trigonal Cd2OTe [P3m1], 1 GPa by HSE06 (remark: without LO-TO splitting) → top zone-centre optical mode 428 cm⁻¹
orthorhombic NiIr2La2 [Immm] by PBEsol (remark: without LO-TO splitting) → top zone-centre optical mode 240 cm⁻¹
rhombohedral Ag4CaSb2 [R-3m] by PBEsol (remark: without LO-TO splitting) → top zone-centre optical mode 167 cm⁻¹
orthorhombic Pd2Ta [Immm] by LDA (remark: without LO-TO splitting) → top zone-centre optical mode 219 cm⁻¹
orthorhombic NiCoZrHf [Amm2], (001) plane strained biaxially by +1% by PET-OMat-S (machine-learned potential) (remark: without LO-TO splitting) → top zone-centre optical mode 210 cm⁻¹
chalcopyrite GaCuSe2 [I-42d], 0.5 GPa by PET-OMAD-S (machine-learned potential) (remark: without LO-TO splitting) → top zone-centre optical mode 242 cm⁻¹ [experiment: GaCuSe2 (chalcopyrite, I-42d) at ambient pressure: highest zone-centre phonon 273 cm⁻¹ (single crystal, E mode, Raman)]
cubic AlAgIrZr [F-43m] by HSE12s (remark: without LO-TO splitting) → top zone-centre optical mode 243 cm⁻¹
MoPt2-type Pt2V, (001) plane strained biaxially by +1% by PET-MAD-S 1.6 (machine-learned potential) (remark: without LO-TO splitting) → top zone-centre optical mode 207 cm⁻¹
tetragonal Co3Ru3NbTa [P4mm] by PBEsol (remark: without LO-TO splitting) → top zone-centre optical mode 242 cm⁻¹
RbNaS [F-43m] by LDA (remark: without LO-TO splitting) → top zone-centre optical mode 190 cm⁻¹
monoclinic GaPt5 [C2/m] by r²SCAN (remark: without LO-TO splitting) → top zone-centre optical mode 201 cm⁻¹
wurtzite CdS [P63mc], -1.5% uniaxial strain along [1-100] by r²SCAN (remark: without LO-TO splitting) → top zone-centre optical mode 298 cm⁻¹ [experiment: CdS (F-43m): highest zone-centre phonon 246 cm⁻¹ (film, 4.1 nm, 100 K, in situ resonant Raman)]